DFT results

1. CdCuO₇V₂ (C2): PBEsol (remark: doubtful: the run may have ended in a false, metastable or unconverged electronic or spin state) volume 12.7 Å³/atom
2. epsilon-Ag₃Sn, uniaxial strain ∥ [100]: +2.25%: PBE length of lattice vector a 4.999 angstrom, b lattice parameter 6.030 angstrom, cell length c 5.193 angstrom, theoretical density 9.384 g/cc, average nearest-neighbour interatomic distance 2.963 angstrom, shortest Ag–neighbor distance in the first coordination shell 2.955 angstrom; vs experiment: Ag3Sn (Pmmn): a = 4.78, b = 5.968, c = 5.184 Å (diffraction, on the paper's own axes); unstrained Ag3Sn (Cu3Ti type (oP8), Pmmn): density = 9.93 g/cm³
3. AsPSnZn (Pmm2), under uniaxial strain of +1% in the [010] direction, other dimensions fixed: PET-OMat-S (machine-learned potential) frequency of the lowest Γ-point optical mode (negative values denote imaginary frequencies) 68.46 1/cm
4. Co₄HfSi₄Zr (C2/m), biaxial ε∥ = -1%, (010) plane: PBEsol calculated band gap 0.00 eV